* BaSrRhSi (R3m): PBEsol+DMFT long-time d-shell moment in the paramagnet (maximum over sites) 0.067 μ_B, maximum instantaneous local moment of a d shell 1.073 μ_B, mass enhancement m*/m 1.034
* Ag3AuZn2O8 (P-1): MACE-MPA-0 (machine-learned potential) shear modulus (VRH average) 37.84 GPa, VRH-averaged elastic modulus E 99.65 GPa, ν (Hill average) 0.317, aggregate compressional wave velocity VP 4.341 km s⁻¹, speed of sound (shear waves, polycrystal) 2.248 km s⁻¹, elastic Debye temperature θD 324.1 K
* WC-type TaC (P-6m2): DFT (LDA) atomic volume 11.2 Å³/atom [measured: TaC (Fm-3m): volume 11.04 Å³/atom (diffraction)]
* urea (CH4N2O) (P-42_1m): HISS electron effective mass m* 0.80 m₀
* Sr2Ir4InGe3 (P-4m2): DFT (r2SCAN) theoretical electronic band gap 0.00 eV
* Ca2CdPBi (Cmc21), -0.75% uniaxial strain along [100]: hybrid DFT (HSE06) theoretical direct band gap 0.792 eV, E_strain 0.452 meV atom⁻¹, uniaxial stress (tension positive) -0.638 GPa
* Rb2CaMgSb2 (P-4m2), -0.5% uniaxial strain along [001]: PET-MAD-S 1.6 (machine-learned potential) atomic volume 37.1 Å³/atom
* Na2Sb2SeS3 (R-3m): DFT-PBEsol (remark: doubtful) hole eff. mass (directional harmonic avg.) 0.962 m₀